DFT results

[r²SCAN] GdIr4Sn [F-43m]: average volume per atom = 17.7 A^3/atom
[r2SCAN+rVV10] Na₂TiTeO₆ [R3, rhombohedral]: average volume per atom = 12.2 A^3/atom
[GGA-PBE] Nd2Tl [P63/mmc]: average volume per atom = 31.4 A^3/atom; vs experiment: volume = 29.98 Å³/atom (diffraction)
[r²SCAN] Hf₂Ni₂Bi [Cmmm, orthorhombic]: average volume per atom = 18.1 A^3/atom